Computed values

Crystal & Space group & System & expt. & Theory & Remark & Result \\
\hline
Ir & - & ε_[111] = -1.5%, uniaxial & unstrained Ir (Fm-3m): resistivity 4.9 μΩ cm (293 K), electron–phonon coupling constant 0.34 (by McMillan's formula, from Tc and Debye temperature with mu* = 0.13); unstrained Ir (ccp, Fm-3m): resistivity 4.71 μΩ cm (273 K) & PBEsol & - & basal-plane ρ_e-ph at 300 K 4.138 uOhm cm; 300 K lattice-scattering resistivity along c 4.201 uOhm cm; electron-phonon coupling strength λ 0.389; mean free path of electrons at 300 K 9.454 nm \\
Li3BrI2 & I4/mmm & - & - & r2SCAN & - & orientationally averaged electronic relative permittivity ε_r,∞ 3.578; isotropically averaged refractive index n(λ → ∞) 1.892; Δn (n_e − n_o) -0.018 \\
FrRb3TeSe & I2_12_12_1 & - & - & r2SCAN & - & ε_s 6.1 \\
ordered In0.5Al0.25Ga0.25Sb0.25As0.75 & Cm & - & - & PBEsol & - & bulk modulus B_0 57 GPa \\
ordered WS0.75Se1.25 & P3m1 & -1.2% isotropic strain within the (0001) plane & - & GFN1-xTB (tight binding) & doubtful: it relaxed to a cell whose proportions differ from the given one's by over 8%; without LO-TO splitting & ω_max(Γ) 423 cm-1 \\
HfO2 & Pca2_1 & -2% isotropic strain within the (100) plane & unstrained HfO2 (P21/c): volume 11.53 Å³/atom (diffraction) & PET-OMAD-S (machine-learned potential) & - & mean atomic volume 10.6 Å³/atom \\
CsNO2 & Imm2 & - & - & GAM & without LO-TO splitting & ω_max(Γ) 1372 cm-1 \\
La2Sc2InN5 & R3m & - & - & r2SCAN & - & computed direct band gap 0.951 eV \\
Cd6ZnS7 & R3m & - & - & r2SCAN & - & ΔH_f -0.83 eV/atom \\
NaCuC2 & P4/mmm & - & - & r2SCAN & - & harmonic mean of the directional hole effective masses 1.607 m0 \\
HfNb2Se5Te & Cm & - & - & optB86b-vdW & - & density of states within about 0.2 eV of the Fermi energy 0.588 states/eV per atom \\
TaNbW3 & I4mm & - & - & PBEsol & - & ΔH_f -0.09 eV/atom \\
ReAl5 & Amm2 & - & - & r2SCAN & - & a-axis length 4.597 Å; lattice parameter b 8.167 Å; lattice constant c 4.716 Å; ρ 6.024 g/cc; mean nearest-neighbour (NN) spacing 2.657 Å; mean Re–neighbor distance (12 nearest neighbors) 2.733 Å \\
MgC2 & P4_2/mnm & +1.6% isotropic strain within the (110) plane & - & r2SCAN & - & mean atomic volume 13.1 Å³/atom \\
SrAl2Te4 & I422 & -1.5% biaxial strain in the (001) plane & - & WC & - & strain energy E_s 2.621 meV atom⁻¹; direction-averaged in-plane stress σ_ip (positive for tension) -0.875 GPa \\
γ-WO3 & - & ε_[100] = -3%, uniaxial & unstrained WO3 (P21/c): volume 13.24 Å³/atom (diffraction) & HSE06 & - & mean atomic volume 13.6 Å³/atom \\
C40 VSi2 & - & - & volume 12.82 Å³/atom (diffraction) & PBEsol & - & mean atomic volume 12.4 Å³/atom \\
ordered GaP0.625Sb0.375 & Pm & - & - & r²SCAN+SOC & - & computed band-gap energy 0.17 eV \\
cotunnite (PbCl2) & Pnma & - & band gap 4.86 eV (probably a direct gap, at an unstated temperature, from optical spectra, on microcrystals embedded in NaCl) & r2SCAN & - & computed direct band gap 4.452 eV \\
ordered Ta0.5Nb3.5Al0.5Ga0.5Ge & P1 & - & - & HSE06 & - & density of states within about 0.4 eV of the Fermi energy 0.522 states/eV per atom; alloy formation enthalpy from the P422 parent compounds Ta8AlGaGe2 and Nb8AlGaGe2 -1.112 meV atom⁻¹ \\
vacancy-ordered double perovskite Cs2SnCl6 & - & - & band gap 3.9 eV (vacancy-ordered double perovskite) & r2SCAN & - & computed direct band gap 3.204 eV \\
MgPt2Ni & Cmmm & +2.25% [010]/[100] shear strain & - & PBEsol & without LO-TO splitting & ω_max(Γ) 345 cm-1 \\
ZrSnPtS6 & P3m1 & +1.5% [11-20]/[1-100] shear strain & - & rVV10 & - & minimum optical phonon frequency ω_min at the Γ point (imaginary modes negative) 25.62 cm-1 \\
RbPbSbCl6 & P312 & - & - & PBEsol & - & mean atomic volume 35.1 Å³/atom \\